| compound | symmetry | measured | method | remark | ΔE$_f$ [eV atom⁻¹] |
|---|---|---|---|---|---|
| PdIrTi$_6$ | P$\bar{6}$m2, hexagonal | - | DFT (r2SCAN) | doubtful: it includes the strain energy of another functional's geometry | -0.34 |
| Cd$_2$SbCl | P3m1, trigonal | - | DFT (r2SCAN) | doubtful: it includes the strain energy of another functional's geometry | -0.42 |
| ScCsNa$_2$F$_6$ | I4/m, tetragonal | - | DFT (LDA) | doubtful: it includes the strain energy of another functional's geometry | -3.26 |
| AlGaInP$_3$ | Cm, monoclinic | - | DFT (r2SCAN) | - | -0.53 |
| CuSbS$_2$ | R$\bar{3}$m, rhombohedral | CuSbS2 (Pnma): formation enthalpy = -127 kJ/mol, or -0.329 eV per atom (at 298 K, by electromotive force measurements) | DFT-PBEsol | doubtful: it includes the strain energy of another functional's geometry | -0.15 |
| SrSc2B2O7 | R32 | - | DFT-PBEsol | - | -3.02 |
| MoTi$_3$Si$_4$ | Pm, monoclinic | - | DFT-PBE | - | -0.64 |
| TaZr$_2$HfN$_4$ | P3m1, trigonal | - | DFT (LDA) | doubtful: it includes the strain energy of another functional's geometry | -1.99 |
| Al$_3$InO$_6$ | R3, rhombohedral | - | DFT (LDA) | - | -2.98 |
| Hf$_2$Fe$_2$Ti$_2$Ge$_5$ | Ibam, orthorhombic | - | DFT-PBE | - | -0.50 |
| YMg$_2$CAs | P4mm, tetragonal | - | DFT-PBEsol | doubtful: it relaxed to a cell whose proportions differ from the given one's by over 8% | -0.49 |
| MoVC$_2$ | P4/mmm, tetragonal | - | DFT (LDA) | - | -0.22 |